DFT results

PAsO4 (Cmcm) by SevenNet-0 (machine-learned potential) => volume 12.7 Å³/atom [expt.: PAsO4 (Pnma): volume = 12.71 Å³/atom (diffraction)]
Ta2WCN2 (Pm, no. 6) by SevenNet-l3i5 (machine-learned potential) => volume 11.6 Å³/atom
Y2AuCuSb4 (P-4m2), +3% biaxial strain in the (001) plane by PBEsol => volume 23.2 Å³/atom
ilmenite-type cobalt titanium trioxide, +3% biaxial strain parallel to (10-10) by MACE-MPA-0 (machine-learned potential) => volume 11.0 Å³/atom [expt.: unstrained CoTiO3 (R-3): volume = 10.27 Å³/atom (diffraction)]
β-tin germanium by PBE => volume 19.3 Å³/atom [expt.: Ge (Fd-3m): volume = 22.64 Å³/atom (298 K, diffraction)]
chalcopyrite NaPN2 (I-42d), -1.6% biaxial strain in the (001) plane by PET-OMAD-S (machine-learned potential) => volume 10.7 Å³/atom [expt.: unstrained NaPN2 (I-42d): volume = 10.78 Å³/atom (diffraction)]
MgZn (P-6m2, no. 187), +1.5% biaxial strain parallel to (0001) by PBE+D4 => volume 18.5 Å³/atom
AlBP2 (P3m1, no. 156) by PBE => volume 16.3 Å³/atom
zinc-blende cadmium monosulfide (F-43m, no. 216) by PET-MAD-S 1.6+D3(BJ) (machine-learned potential) => volume 25.0 Å³/atom [expt.: volume = 24.81 Å³/atom (diffraction)]
NiAs-type SnCu, uniaxial [0001] strain of +1% by PET-MAD-S 1.6 (machine-learned potential) => volume 18.8 Å³/atom [expt.: unstrained SnCu (P63/mmc): volume = 19.33 Å³/atom (diffraction)]
KSc2AgO4 (C2/m, no. 12), uniaxial [100] strain of +3% by PBEsol => volume 13.4 Å³/atom
AlCoPtNi (Pmm2, no. 25) by PBEsol => volume 12.3 Å³/atom
CuInC2O6 (R-3, no. 148), +0.75% biaxial strain parallel to (0001) by PBEsol+D3(BJ) => volume 10.3 Å³/atom
NbWTi2O8 (P2/m, no. 10), -2% biaxial strain parallel to (010) by PBE => volume 11.0 Å³/atom
Rb3BiSbCl9 (P3m1, no. 156) by PBE => volume 34.9 Å³/atom
Ir2Au2Ga3Al3 (Pm), +0.8% uniaxial strain along [001] by LDA => volume 16.1 Å³/atom
PbCdH4 (P4/mmm) by LDA => volume 11.8 Å³/atom
GaN (P63/mmc) by PBEsol => volume 9.6 Å³/atom [expt.: GaN (P63mc): volume = 11.52 Å³/atom (diffraction)]
2H-carborundum (P63mc, no. 186), +1% biaxial strain parallel to (11-20) by GFN1-xTB (tight binding) => volume 11.5 Å³/atom [expt.: unstrained SiC (P63mc): volume = 10.34 Å³/atom (diffraction)]
Ta3Nb3C2P4 (P-3m1) by r²SCAN => volume 14.6 Å³/atom
CaLaNi2C6 (Fm-3m, no. 225) by PBEsol => volume 11.6 Å³/atom
TiSiO4 (Cmmm), +2% biaxial strain in the (001) plane by MACE-MPA-0+D3(BJ) (machine-learned potential) => volume 9.4 Å³/atom
HfMoCN (P3m1, no. 156) by MACE-MPA-0 (machine-learned potential) (remark: doubtful: it relaxed to a cell whose proportions differ from the given one's by over 8%) => volume 11.0 Å³/atom
BST 50/50 (Fm-3m, no. 225), +1.5% biaxial strain parallel to (111) by PBEsol => volume 12.5 Å³/atom